{"compound": "PdPS", "space_group": "P2₁3", "system": "(001) surface plane, 5.8 Å slab", "method": "PBEsol", "work function Φ [eV]": 5.16}
{"compound": "Ba₃NiSb₂O₉", "space_group": "P3̄m1", "system": "neutral O vacancy (next to 1 Ni and 1 Sb), 30-atom supercell", "method": "r²SCAN", "avg. 1NN radial relaxation around the defect (+ outward, − inward) [Å]": 0.045, "greatest distance moved by any host atom [Å]": 0.247}
{"compound": "CoSi (cobalt silicide)", "space_group": "Pnma", "method": "r2SCAN+rVV10", "cell volume per atom [Å³/atom]": 11.3}
{"compound": "ordered InTe₀.₇₅S₀.₂₅", "space_group": "Pm", "method": "PBEsol", "G_Hill [GPa]": 18.29, "Hill-averaged Young's modulus [GPa]": 47.06, "maximum phonon frequency at Γ (simulation cell) [cm-1]": 244.8, "Poisson's ratio (Voigt–Reuss–Hill average)": 0.286, "vL (polycrystal) [km s⁻¹]": 3.071, "speed of sound (shear waves, polycrystal) [km s⁻¹]": 1.680}
{"compound": "PdAl₂ intermetallic", "system": "(110) slab, ca. 15 Å thick", "method": "rMGGAC", "DOS near EF (about ±0.2 eV) [states/eV per atom]": 0.373}
{"compound": "Sc₂In₂AlGa₂N₇", "space_group": "Cm", "method": "PBEsol", "cell volume per atom [Å³/atom]": 10.8}
{"compound": "Ta₃Zr₃GaBi₂ intermetallic", "space_group": "P6̄2m", "method": "HSE06", "remark": "doubtful: the cell's symmetry or starting geometry may have kept it from a lower structure", "DOS near EF (about ±0.4 eV) [states/eV per atom]": 0.747}
{"compound": "wolframite-type ScNbO₄", "space_group": "P2/c", "system": "Mo at the Sc position, 1 out of 4", "method": "r2SCAN+rVV10", "total spin moment ms of the cell [μB]": 3, "maximum spin magnetic moment on a single atom [μB]": 1.819}
{"compound": "Ru3CoAl4", "space_group": "P4/mmm", "system": "Ga substituting for Co, 1 in 4", "method": "MS0", "DOS near EF (about ±0.4 eV) [states/eV per atom]": 0.580}
{"compound": "Cr₄Ru intermetallic", "space_group": "I4/m", "system": "(100) surface plane, 9.6 Å slab", "method": "PBEsol", "calculated bandgap [eV]": 0.00}
{"compound": "Ca₆InO₈ (calcium indium oxide)", "space_group": "Fm3̄m", "system": "neutral antisite In on the Ca sublattice, 30-atom simulation cell, with respect to the elemental phases", "method": "PBEsol", "formation energy [eV]": 1.33}
{"compound": "anti-Ruddlesden-Popper Sr₄Sb₂O", "space_group": "I4/mmm", "method": "PBEsol+D3(BJ)", "CBM effective mass [m_0]": 0.20}
{"compound": "Y6In5Ga", "space_group": "C2/m", "system": "neutral Y vacancy (next to 2 Ga, 6 In and 6 Y), 36-atom cell, from the pure elements", "method": "HSE06", "remark": "doubtful: it includes the strain energy of another functional's geometry", "formation energy [eV]": 1.52}
{"compound": "Fr₄TlBr₅ (francium thallium bromide)", "space_group": "I4", "method": "r²SCAN", "remark": "doubtful", "CBM effective mass [m_0]": 0.84}
{"compound": "TaNiSi (tantalum nickel silicide)", "space_group": "P6̄2m", "system": "neutral Ni vacancy, 27-atom supercell", "method": "r2SCAN+rVV10", "DOS near EF (about ±0.4 eV) [states/eV per atom]": 0.571}
{"compound": "MgCu2SiS4", "space_group": "Pmn21", "system": "As substituting for Cu, 1 in 8", "method": "r²SCAN", "calculated largest spacing between adjacent energy levels near the Fermi level [eV]": 1.585, "calculated gap between the highest occupied and lowest unoccupied levels [eV]": 1.585, "measured": "undoped MgCu2SiS4 (Pmn21): band gap = 3.2 eV (powder, UV/Vis/NIR diffuse reflectance)"}